First-principles data

Experiment gives Na2O (Fm-3m) a volume of 14.25 Å³/atom (diffraction). Within OFR2, sodium oxide (P4$_2$/mnm, no. 136) is found to have a V/N of 16.1 Å³ per atom. ordered Cd$_{0.25}$Zn$_{0.75}$Se (P3m1, no. 156) was studied in PBEsol, where its V/N equals 23.7 Å³ per atom. Within HSE12s, PtAl (Pmmn) is found to have a V/N of 14.7 Å³ per atom. Within SevenNet-0 (machine-learned potential), CdMg$_4$S$_4$Se (I-4m2, no. 119) is found to have a V/N of 24.5 Å³ per atom. Within PBE0-1/3, aluminum vanadate (F-43m, no. 216) is found to have a V/N of 20.6 Å³ per atom. NaK2I3 (P-3m1) was studied in vdW-DF2, where its V/N equals 42.4 Å³ per atom. AsTe2 (C2/m) was studied in PBEsol, where its V/N equals 27.5 Å³ per atom. Within TM, WTa$_3$C$_4$ (Amm2, no. 38) is found to have a V/N of 13.5 Å³ per atom. Co$_6$Zn$_3$Sn$_2$Pb (Immm, no. 71) was studied in HSE06 (remark: doubtful: the cells may differ in a second way, such as a distortion that only some of them made, so their differences needn't come from the stated change), where its V/N equals 15.6 Å³ per atom. Within r2SCAN, TaIrRuAl (R3m, no. 160) is found to have a V/N of 14.8 Å³ per atom. In5GaS8 (I-4) (at 4 GPa) was studied in HSE06, where its V/N equals 21.5 Å³ per atom. CaAl$_3$Zn (I4mm, no. 107) was studied in PBEsol, where its V/N equals 19.4 Å³ per atom. Within HSE06, RuGa$_2$ (Fddd, no. 70) (under 4.5 GPa) is found to have a V/N of 13.6 Å³ per atom. In$_5$Al$_2$AsSb$_6$ (R3m, no. 160) was studied in r2SCAN, where its V/N equals 32.5 Å³ per atom. Within r2SCAN+rVV10, InFeF6 (P-1) (-1.5% uniaxial strain along [11-20]) is found to have a V/N of 12.8 Å³ per atom. CdGaSbTe (R3m) (+0.75% biaxial strain in the (0001) plane) was studied in B3PW91, where its V/N equals 32.5 Å³ per atom.